DFT results

At the DFT-PBE level, a B1 NaBr(001) slab (15.1 Å thick film) shows an EA of 2.2 eV. When NaBr (Fm-3m) is measured, the electron affinity is 0.4 eV (experimental parameter quoted from the review by Poole et al.).
At the DFT-PBE level, a thin (111)-oriented layer of Fe (thickness ~8 Å, Mn replacing the outermost Fe atoms) (remark: doubtful) shows an average DOS within approximately ±0.2 eV of the Fermi level of 1.201 states/eV per atom.
At the HSE06@PBE level, a free-standing 2D crystal of SnGeS2Se2 [C2/m, monoclinic] (thickness 1 layer) shows a theoretical band gap Eg of 0.9 eV.
According to SCAN, Li2TaNbO6 [R3, rhombohedral] has a theoretical band gap Eg of 3.9 eV.
At the MACE-MPA-0 (machine-learned potential) level, ScTaO4 [P2_1, monoclinic] shows a Debye temperature (elastic) of 536.8 K.
According to GLLB-SC, a sheet of Bi2SSeTe [R3m] (2 layers) has a theoretical band gap Eg of 1.0 eV.
At the PET-OMat-S (machine-learned potential) level, a B2 RuTi(110) slab [Pm-3m, cubic] (6.5 Å thick film) shows a surface formation energy of 2.5 J/m^2.
At the DFT-PBEsol level, the (101) surface of LaMn2Si2 [I4/mmm] (7.4 Å film) shows a magnetization M of 0.9 μ_B/atom.